Simulation summary

We ran revTPSS on C15 HfZn2 (Fd-3m) and found that its longitudinal velocity of sound is 4.53 km s⁻¹, its transverse sound velocity is 2.55 km s⁻¹ and its Debye temperature θD is 337 K. In experiments on it, the Debye temperature is 289 K (cubic Laves, MgCu2 type, calorimetric, low-temperature heat capacity). When Ta (tantalum) (Im-3m, #229) is calculated with optB86b-vdW, the longitudinal velocity of sound is 4.16 km s⁻¹, the transverse sound velocity is 1.96 km s⁻¹ and the Debye temperature θD is 251 K. As measured, it has a longitudinal speed of sound of 4.14 km/s, a transverse speed of sound of 2.09 km/s and a Debye temperature of 230 K (bcc, calorimetric). When fcc platinum is calculated with AM05, the longitudinal velocity of sound is 4.17 km s⁻¹, the transverse sound velocity is 1.74 km s⁻¹ and the Debye temperature θD is 238 K. Experiment gives it a longitudinal speed of sound of 3.96 km/s (298 K), a transverse speed of sound of 1730 m/s (293 K) and a Debye temperature of 229 K (calorimetric, low-temperature limit). We ran AM05 on zincblende gallium arsenide (F-43m, #216) and found that its longitudinal velocity of sound is 4.89 km s⁻¹, its transverse sound velocity is 2.89 km s⁻¹ and its Debye temperature θD is 333 K. In experiments on GaAs (F-43m), the longitudinal speed of sound is 5.15 km/s (acoustic velocity for backward Brillouin scattering), the transverse speed of sound is 3.35 km/s (300 K) and the Debye temperature is 344 K (cubic). When Ba2YCu3O7 (yttrium barium copper oxide) (Pmmm, #47) is calculated with PBE, the longitudinal velocity of sound is 5.39 km s⁻¹, the transverse sound velocity is 2.94 km s⁻¹ and the Debye temperature θD is 404 K. In experiments on Ba2YCu3O7 (Pmmm), the longitudinal speed of sound is 4.2 km/s (ceramic, 300 K), the transverse speed of sound is 2.6 km/s (ceramic, 300 K) and the Debye temperature is 400 K (approximate value). When Eu2O2(SO4) (europium oxysulfate) (C2/c, #15) is calculated with r2SCAN+D4, the longitudinal velocity of sound is 5.38 km s⁻¹, the transverse sound velocity is 2.76 km s⁻¹ and the Debye temperature θD is 396 K. As measured, it has a Debye temperature of 360 K (powder, calorimetric, common value for Y, La and Eu compounds, +/-50 K, heat-pulse calorimetry). When palladosilicide (palladium silicide) is calculated with AM05, the longitudinal velocity of sound is 5.43 km s⁻¹, the transverse sound velocity is 2.47 km s⁻¹ and the Debye temperature θD is 337 K. As measured, it has a Debye temperature of 337 K (calorimetric, low-temperature specific heat). We ran AM05 on tetragonal strontium molybdate and found that its longitudinal velocity of sound is 4.81 km s⁻¹, its transverse sound velocity is 2.61 km s⁻¹ and its Debye temperature θD is 353 K. As measured, it has a longitudinal speed of sound of 5.079 km/s (Hill average from single-crystal elastic constants, ultrasonic pulse), a transverse speed of sound of 2.83 km/s (298 K, Hill average from single-crystal elastic constants, ultrasonic pulse) and a Debye temperature of 373 K (calorimetric, relaxation calorimetry). When CaF2 (calcium fluoride) (Fm-3m, #225) is calculated with rVV10, the longitudinal velocity of sound is 6.68 km s⁻¹, the transverse sound velocity is 3.59 km s⁻¹ and the Debye temperature θD is 496 K. As measured, it has a longitudinal speed of sound of 6.66 km/s (fluorite, polycrystal), a transverse speed of sound of 3.665 km/s (fluorite, 295.5 K, Hill average of single-crystal constants, pulse ultrasonic) and a Debye temperature of 474 K (representative value). When C16 Zr2Ni is calculated with PBE, the longitudinal velocity of sound is 4.49 km s⁻¹, the transverse sound velocity is 1.65 km s⁻¹ and the Debye temperature θD is 206 K. In experiments on it, the longitudinal speed of sound is 4.3 km/s (tetragonal CuAl2-type, 300 K, ultrasonic sound velocity), the transverse speed of sound is 1.801 km/s (tetragonal CuAl2-type, 300 K, ultrasonic sound velocity) and the Debye temperature is 198 K (single crystal, from elastic constants, pulse-echo-overlap elastic constants at 4.2 K). When rhombohedral Sb2Te3 (R-3m) is calculated with PBE, the longitudinal velocity of sound is 2.32 km s⁻¹, the transverse sound velocity is 1.42 km s⁻¹ and the Debye temperature θD is 131 K. In the lab, it shows a longitudinal speed of sound of 2900 m/s (bulk reference value), a transverse speed of sound of 1.75 km/s (polycrystal, 300 K, resonant ultrasound) and a Debye temperature of 160 K (trigonal, 80 K). When rocksalt silver chloride is calculated with vdW-DF2, the longitudinal velocity of sound is 3.14 km s⁻¹, the transverse sound velocity is 1.27 km s⁻¹ and the Debye temperature θD is 148 K. Measurements on it find a longitudinal speed of sound of 3.132 km/s (rock salt, 293 K, Hill average of single-crystal constants, ultrasonic pulse), a transverse speed of sound of 1.206 km/s (rock salt, 300 K, Hill average of single-crystal constants, ultrasonic pulse) and a Debye temperature of 183 K (298 K, calorimetric, room temperature fit).